In the lab, YTaN2O (alloy, Pnma) shows a band gap of 2.1 eV (diffuse reflectance). Within DD-r2SCANH, YTaN2O (space group Ima2) is found to have a calculated band gap of 1.9 eV.
A neutral Se vacancy (site 2 of 5) in W3MoSe5Te3 (space group P1) (24-atom cell, from the pure elements) was studied in LDA (remark: doubtful: it includes the strain energy of another functional's geometry), where its formation energy equals 3.5 eV.
The (001) surface of Rb2SbF5 (space group Cmcm) (16.9 Å film) was studied in GGA-PBEsol, where its CBM depth below vacuum equals 1.7 eV.
The (100) face of intermetallic BaMg₂Ga₆ (space group Immm) (4.3 Å film) was studied in AM05 (remark: doubtful: it includes the strain energy of another functional's geometry), where its surface formation energy equals 0.7 J/m².
Within HSEsol, a neutral strontium-site vacancy in intermetallic Sr₂ZnGa₃Al₄ (space group P-4m2) (40-atom cell) is found to have a near-Fermi-level density of states (DOS, window half-width ≈ 0.4 eV) of 0.246 states/eV per atom.
Within r2SCAN+rVV10, indium at the tungsten position (site 2 of 2) in niobium tungsten tin sulfide NbW₂SnS₈ (space group P3m1) (1 in 6) is found to have a near-Fermi-level density of states (DOS, window half-width ≈ 0.4 eV) of 0.340 states/eV per atom.
The (0001) face of intermetallic Ag₈Cu (space group P-31m) (13.9 Å film) was studied in SevenNet-l3i5 (machine-learned potential), where its surface formation energy equals 0.7 J/m².
The (001) face of intermetallic Ti₅Ir₆Zn (space group Immm) (6.2 Å film) was studied in LDA (remark: doubtful: it includes the strain energy of another functional's geometry), where its surface formation energy equals 3.1 J/m².
Ca2Ni4Al3Ga (space group C222) was studied in MACE-MPA-0 (machine-learned potential), where its mean atomic volume equals 17 Å³/atom.
Within r2SCAN+rVV10, bismuth at the antimony position in Pd6 Sb2 Si1 (space group P31m) (1 in 12) is found to have a substitution energy E_sub of 0.5 eV.
Ta substituting for Ti (site 2 of 2) in Zr2Ti3VC6 (space group P4/mmm) (1 in 12) was studied in r²SCAN, where its near-Fermi-level density of states (DOS, window half-width ≈ 0.4 eV) equals 0.269 states/eV per atom.
The (010) surface of Ba2CaUO6 (space group P21/c) (9.1 Å film) was studied in LDA, where its surface formation energy equals 1.3 J/m².